Within r2SCAN+D3(BJ), cubic Sb (antimony) (space group No. 221) (initialized in the P21/m phase) (remark: doubtful: it includes the strain energy of another functional's geometry) is found to have a total energy with respect to the Pm-3m structure of -15.57 meV atom⁻¹.

hexagonal yttrium orthoaluminate (space group No. 194) was studied in GGA-PBE (remark: doubtful: it includes the strain energy of another functional's geometry), where its total energy with respect to the Pm-3m structure equals -57.48 meV atom⁻¹.

cubic lead titanate (starting symmetry: Pmmm) was studied in GGA-PBEsol, where its total energy with respect to the Pm-3m structure equals 0.01 meV atom⁻¹.

tetragonal strontium stannate (space group No. 140) was studied in LDA (remark: doubtful: it includes the strain energy of another functional's geometry), where its total energy with respect to the Pm-3m structure equals -43.08 meV atom⁻¹.

Within MACE-MPA-0 (machine-learned potential), tetragonal BaTiO3 (space group P4mm) is found to have a total energy with respect to the Pm-3m structure of -9.32 meV atom⁻¹.

Within GGA-PBEsol, rhombohedral lanthanum gallate is found to have a total energy with respect to the Pm-3m structure of -50.73 meV atom⁻¹.

Within GGA-PBEsol, tetragonal PbZrO3 (lead zirconate) (space group No. 99) is found to have a total energy with respect to the Pm-3m structure of -46.46 meV atom⁻¹.

Within PBE0, cubic lead hafnate (space group No. 221) (starting symmetry: Pmmm) (remark: doubtful: it includes the strain energy of another functional's geometry) is found to have a total energy with respect to the Pm-3m structure of 0.06 meV atom⁻¹.

tetragonal SrTiO3 (strontium titanate) (space group No. 99) was studied in GGA-PBE, where its total energy with respect to the Pm-3m structure equals -1.04 meV atom⁻¹.

CsPbCl3 (space group Amm2) was studied in r²SCAN (remark: doubtful: it includes the strain energy of another functional's geometry), where its total energy with respect to the Pm-3m structure equals -9.79 meV atom⁻¹.

Within GGA-PBE, orthorhombic LaAlO3 (lanthanum aluminate) (space group No. 74) is found to have a total energy with respect to the Pm-3m structure of -6.96 meV atom⁻¹.

SrZrO3 (space group Imma) was studied in GGA-PBE, where its total energy with respect to the Pm-3m structure equals -38.72 meV atom⁻¹.

cubic perovskite barium germanate (initialized in the C2/m phase) was studied in GGA-PBEsol, where its total energy with respect to the Pm-3m structure equals 0.07 meV atom⁻¹.

Within GGA-PBE, tetragonal NaNbO3 (sodium niobate) (space group No. 99) (remark: doubtful: it includes the strain energy of another functional's geometry) is found to have a total energy with respect to the Pm-3m structure of -9.05 meV atom⁻¹.

Within GGA-PBEsol, rhombohedral Na3SI (space group No. 160) (remark: doubtful: it includes the strain energy of another functional's geometry) is found to have a total energy with respect to the Pm-3m structure of 0.02 meV atom⁻¹.

Within MS2, Sn (space group Imma) (remark: doubtful: it includes the strain energy of another functional's geometry) is found to have a total energy with respect to the Pm-3m structure of -68.33 meV atom⁻¹.

Measurements on BaZrO3 (Pm-3m) find a Poisson's ratio of 0.237 (polycrystal, 96% dense, 298 K) and a Debye temperature of 544 K (from elastic constants, ultrasonic pulse echo). cubic BaZrO3 (space group Pm-3m) (started as P4mm) was studied in LDA, where its total energy with respect to the Pm-3m structure equals 0.00 meV atom⁻¹, its VRH Poisson's ratio equals 0.252, its longitudinal acoustic velocity (polycrystalline average) equals 6.994 km s⁻¹, its transverse wave speed cT in a polycrystalline solid equals 4.025 km s⁻¹ and its elastic Debye temperature θD equals 547.9 K.